Calculated properties

Q: What does PBEsol give for Cd substituting for Al (Cd_Al) in Co2NiAl (space group P4/mmm) (sublattice concentration 1/8)?
A: The lattice parameter a is 3.466 angstrom, the lattice constant c is 3.720 angstrom, the mean distance between the dopant and its 12 nearest neighbours is 2.574 angstrom and the lattice volume change on a per-atom basis is 1.799 %.

Task: estimate the rev-vdW-DF2 result for pyrite-type PdSe2.
Answer: lattice parameter a 6.226 angstrom

Task: estimate the r2SCAN result for N substituting for C (N_C) (site 1 of 4) in Ta5Nb3C8 (space group R-3m) (4.17% N-doped).
Answer: lattice parameter a 3.159 angstrom, lattice constant c 61.93 angstrom, mean distance between the dopant and its 6 nearest neighbours 2.295 angstrom and lattice volume change on a per-atom basis -0.115 %

Q: What does r2SCAN give for Ni substituting for V in alpha-Sr2VO4 (space group I4/mmm) (1 in 5)?
A: The lattice parameter a is 3.818 angstrom, the lattice constant c is 12.60 angstrom, the mean distance between the dopant and its 6 nearest neighbours is 2.031 angstrom and the lattice volume change on a per-atom basis is 0.414 %.

Q: What does r2SCAN give for Mo substituting for Ta (Mo_Ta) (12-fold site) in Ta3B4 (space group Immm) (sublattice concentration 1/15)?
A: The lattice parameter a is 3.131 angstrom, the lattice constant b is 3.283 angstrom, the lattice constant c is 13.99 angstrom, the mean distance between the dopant and its 12 nearest neighbours is 2.453 angstrom and the lattice volume change on a per-atom basis is -0.339 %.

Q: What does PBEsol give for SrLaAgSe3 (space group C2/m)?
A: The lattice parameter a is 18.60 angstrom, the lattice constant b is 4.206 angstrom and the lattice constant c is 8.524 angstrom.

In experiments on ScRu (Pm-3m), a = 3.203 Å (CsCl type).
Q: What does r2SCAN give for B2 ScRu (space group Pm-3m)?
A: The lattice parameter a is 3.199 angstrom.

Experimentally, TiSi2 (Cmcm) has a = 3.55, b = 13.49, c = 3.55 Å (film, X-ray diffraction, on the paper's own axes).
Q: What does r2SCAN give for C49 TiSi2 (space group Cmcm)?
A: The lattice parameter a is 3.530 angstrom, the lattice constant b is 13.50 angstrom and the lattice constant c is 3.565 angstrom.

Task: estimate the r2SCAN result for As substituting for Si in Pt5PbSi (space group P4/mmm) (1 in 4).
Answer: lattice parameter a 4.007 angstrom, lattice constant c 7.238 angstrom, mean distance between the dopant and its 8 nearest neighbours 2.501 angstrom and lattice volume change on a per-atom basis 0.922 %

Q: What does r2SCAN give for Hf substituting for Ta (Hf_Ta) in YTaGe (space group I4/mmm) (sublattice concentration 1/10)?
A: The lattice parameter a is 4.028 angstrom, the lattice constant c is 15.73 angstrom, the mean distance between the dopant and its 8 nearest neighbours is 2.887 angstrom and the lattice volume change on a per-atom basis is 0.740 %.

Q: What does r2SCAN give for MgScTiS4 (space group Imma)?
A: The lattice parameter a is 7.375 angstrom, the lattice constant b is 7.489 angstrom and the lattice constant c is 10.54 angstrom.

Q: What does r2SCAN give for Fe substituting for Ni (Fe_Ni) in CoNi2Al4 (space group R-3m) (sublattice concentration 1/8)?
A: The lattice parameter a is 4.005 angstrom, the lattice constant c is 19.39 angstrom, the mean distance between the dopant and its 11 nearest neighbours is 2.519 angstrom and the lattice volume change on a per-atom basis is 0.088 %.

Task: estimate the r2SCAN result for Ba substituting for Cs (Ba_Cs) in CsCaHF2 (space group P4/mmm) (sublattice concentration 1/8).
Answer: lattice parameter a 4.520 angstrom, lattice constant c 4.523 angstrom, mean distance between the dopant and its 12 nearest neighbours 3.005 angstrom and lattice volume change on a per-atom basis -0.955 %

Task: estimate the r2SCAN result for Bi substituting for Rh (Bi_Rh) in MgRhF6 (space group R-3) (sublattice concentration 1/4).
Answer: lattice parameter a 5.039 angstrom, lattice constant c 13.86 angstrom, mean distance between the dopant and its 6 nearest neighbours 2.121 angstrom and lattice volume change on a per-atom basis 3.987 %

Task: estimate the r2SCAN result for As substituting for Rh in WRh3 (space group P63/mmc) (1 in 18).
Answer: lattice parameter a 5.476 angstrom, lattice constant c 4.376 angstrom, mean distance between the dopant and its 12 nearest neighbours 2.737 angstrom and lattice volume change on a per-atom basis 0.632 %

Task: estimate the r2SCAN+D3(BJ) result for Nb substituting for Ta (Nb_Ta) in Zr3TaS8 (space group R-3m) (sublattice concentration 1/4).
Answer: lattice parameter a 7.184 angstrom, lattice constant c 17.88 angstrom, mean distance between the dopant and its 6 nearest neighbours 2.501 angstrom and lattice volume change on a per-atom basis 0.089 %

In the lab, IrSbSe (P213) shows a = 6.184 Å (pyrite type, 298 K, ordered) and a density of 11.04 g/cm³ (pyrite type, 298 K, ordered, X-ray density).
Task: estimate the HSE06 result for ullmannite-type IrSbSe.
Answer: lattice parameter a 6.189 angstrom, calculated density 11.01 g cm⁻³, average nearest-neighbour interatomic distance 2.564 angstrom and minimum interatomic distance 2.547 angstrom

Task: estimate the r2SCAN result for Zn substituting for Ge (Zn_Ge) (next to 1 Ge, 4 Hf and 4 Ta) in Hf2Ta3Ge4 (space group P21/c) (sublattice concentration 1/16).
Answer: lattice parameter a 6.944 angstrom, lattice constant b 6.940 angstrom, lattice constant c 6.807 angstrom, mean distance between the dopant and its 9 nearest neighbours 2.751 angstrom and lattice volume change on a per-atom basis -0.165 %

Q: What does r2SCAN give for In4Al2P3As3 (space group Cm)?
A: The lattice parameter a is 7.169 angstrom, the lattice constant b is 4.149 angstrom, the lattice constant c is 20.33 angstrom, the calculated density is 4.564 g cm⁻³, the average nearest-neighbour interatomic distance is 2.488 angstrom and the As–neighbour distance averaged over the 4 closest atoms is 2.579 angstrom.

When Bi2Ge3O9 (P63/m) is measured, a = 7.006, c = 9.786 Å (diffraction).
Task: estimate the HSE06 result for Bi2Ge3O9 (space group P63/m).
Answer: lattice parameter a 7.051 angstrom and lattice constant c 10.02 angstrom

Q: What does r2SCAN give for pyrite-type PdN2 (space group Pa-3)?
A: The lattice parameter a is 5.016 angstrom.

Q: What does HSE06 give for Ga2SSe2 (space group I41md)?
A: The lattice parameter a is 7.022 angstrom and the lattice constant c is 11.36 angstrom.

As measured, Mg3Bi2 (hexagonal, P-3m1) has a density of 5.94 g/cm³.
Task: estimate the r2SCAN result for Mg3Bi2 (space group R-3c).
Answer: lattice parameter a 7.513 angstrom, lattice constant c 17.68 angstrom, calculated density 5.658 g cm⁻³, average nearest-neighbour interatomic distance 2.906 angstrom and minimum interatomic distance 2.906 angstrom

Q: What does r2SCAN give for K4ZnSb2 (space group R-3m)?
A: The lattice parameter a is 6.002 angstrom, the lattice constant c is 28.82 angstrom, the calculated density is 2.578 g cm⁻³, the average nearest-neighbour interatomic distance is 3.108 angstrom and the minimum interatomic distance is 2.472 angstrom.